Calculated properties

Al1 B1 N2 (space group P3m1), $\mathrm{Si_{Al}}$ defect, sublattice concentration 1/9 | PBEsol | substitution energy E$_{sub}$: 2.2 eV
2H-CuGaO2 (space group P63/mmc), (11-20) surface, 5.9 Å film | PBE+D3(BJ) (remark: doubtful: it includes the strain energy of another functional's geometry) | surface energy γ: 1.2 J/m2
Cd10 S1 Se1 Te8 (space group Pm) | PBE+D4 | volume per atom: 33 Å3/atom
thallous arsenate (Tl$_3$AsO$_4$) (space group P6$_3$), $\mathrm{Sn_{As}}$ defect, sublattice concentration 1/4 | PBE | substitution energy E$_{sub}$: 1.9 eV
Mo1 Te4 Ti1 (space group Pmn2$_1$), nanosheet, 2 ML | r2SCAN+D3(BJ) | cleaving energy: 0.6 J/m2
Ca1 Se3 Te1 Y2 (space group Pm) | PET-OMat-S (machine-learned potential) | volume per atom: 30 Å3/atom
Al1 As3 In2 (space group I-4m2), (1 0 0) surface plane, 10.5-Å-thick slab | r²SCAN | ionization potential: 5.2 eV
As2 Ca1 Zn2 (space group P-3m1), (11-20) surface plane, 6.3-Å-thick slab | PBE | surface energy γ: 0.6 J/m2
Hg1 Mg1 Se4 Zn2 (space group Pmm2) | HSE06@PBE | computed band gap: 1.5 eV
Mo1 S1 Se4 Te3 Ti1 W2 (space group Pm) | PBE+D3(BJ) | average distance between W and its 6 nearest neighbours: 2.596 Å | average distance between Ti and its 6 nearest neighbours: 2.647 Å
EuSn3 (space group P4/mmm) | PBEsol | cell parameter a: 4.684 Å | c-axis length: 4.675 Å
As1 Ca1 H1 Sr1 (space group Pmmm) | PBE (remark: doubtful: it includes the strain energy of another functional's geometry) | ΔH$_{mix}$ relative to Sr$_2$AsH (P4/mmm) and Ca$_2$AsH (P4/mmm): 22.61 meV atom⁻¹
rutile TiO2 (space group P42/mnm), (110) surface, 13.0 Å film | PBEsol+U (remark: doubtful: it includes the strain energy of another functional's geometry) | surface energy γ: 0.9 J/m2 [observed: TiO2 (rutile, P42/mnm): mean surface energy = 2.2 J/m² (anhydrous surface)]
cubic SrTiO3 (space group Pm-3m) | PBEsol | volume per atom: 12 Å3/atom [observed: volume = 11.91 Å³/atom (diffraction)]
Sn2CGe (space group P3m1), (11-20) surface, 7.9 Å film | PBEsol | ionization potential: 4.5 eV
PtNiCu2 (space group Pmm2), (110) surface, 4.2 Å film | PBE | density of states within about 0.2 eV of the Fermi energy: 1.363 states/eV per atom
Ag3 Cd1 Li2 (space group P-3m1) | PBE+D3(BJ) | density of states within about 0.4 eV of the Fermi energy: 0.291 states/eV per atom
Ge3 Ni2 Pt2 Si1 (space group Pm), neutral $\mathrm{Ge_{Ni}}$ defect (next to 4 Ge, 4 Pt and 2 Si), calculated in a cell of 32 atoms | PBEsol | density of states within about 0.4 eV of the Fermi energy: 0.362 states/eV per atom
Mo1 Se2 Te2 W1 (space group P3m1), neutral $\mathrm{V_{W}}$ defect, calculated in a cell of 24 atoms | rev-vdW-DF2 | average outward displacement of the defect's nearest neighbors: 0.000 Å | greatest distance moved by any host atom: 0.364 Å
ordered HgSe$_{0.5}$Te$_{0.5}$ (space group R3m), $\mathrm{Cu_{Hg}}$ defect (next to 1 Se and 3 Te), sublattice concentration 1/14 | PBEsol+U | computed HOMO-LUMO gap: 0.000 eV
Bi1 Cu2 Sn1 (space group P-6m2), (11-20) surface plane, 4.2-Å-thick slab | PBE+D3 | E$_{vac}$ − E$_F$: 4.4 eV
Zn5S4Se (space group R3m) | PET-MAD-S 1.6 (machine-learned potential) | Voigt–Reuss–Hill shear modulus: 33.33 GPa | VRH Young's modulus: 86.62 GPa | elastic stiffness coefficient c$_{11}$: 124.2 GPa | elastic stiffness coefficient c$_{12}$: 49.41 GPa | elastic stiffness coefficient c$_{13}$: 41.45 GPa | elastic stiffness coefficient c$_{33}$: 134.3 GPa
Bi2 In1 Sb1 Te6 (space group Cm) | PET-OMAD-S+D3(BJ) (machine-learned potential) | formation energy: -0.2 eV/atom
barium tungsten oxide (BaWO$_4$) (space group I4$_1$/amd), (1 1 0) surface plane, 5.7-Å-thick slab | r²SCAN | mean nearest-neighbor separation: 1.927 Å | slab thickness between the outermost nuclei: 4.779 Å | shortest nearest-neighbor distance: 1.773 Å
Mn3 Sn1 (space group P6$_3$/mmc), (0001) surface plane, 4.3-Å-thick slab | PBE | E$_{vac}$ − E$_F$: 4.2 eV
calcium nitride chloride (Ca$_2$NCl) (space group R-3m), $\mathrm{Si_{N}}$ defect, sublattice concentration 1/7 | PBE (remark: doubtful: it includes the strain energy of another functional's geometry) | substitution energy E$_{sub}$: 3.8 eV
Fe2PtPd (space group Pmmm), (110) surface, 4.3 Å film | SevenNet-l3i5 (machine-learned potential) | surface energy γ: 1.5 J/m2
VSnS2Se2 (space group Pm), sheet, 1 layer | PBE+D3(BJ) | density of states within about 0.2 eV of the Fermi energy: 0.459 states/eV per atom | spin polarization ratio near the Fermi energy: 53.89 %
wurtzite cadmium(II) telluride, (11-20) surface plane, 11.5-Å-thick slab | PBEsol | ionization potential: 5.3 eV [observed: CdTe (F-43m): ionisation energy = 5.8 eV]
Ga1 In2 Se3 (space group P1), nanosheet, 2 ML | PBE+D3(BJ) | ionization potential: 5.6 eV
CoNiSi4 (space group P4/mmm), neutral Ni vacancy, 24-atom cell | r²SCAN | density of states within about 0.4 eV of the Fermi energy: 0.217 states/eV per atom
In4Ga4Se5S3, sheet | PBE (remark: doubtful) | direction-averaged hole mass m$_h$ (harmonic mean): 2.892 m₀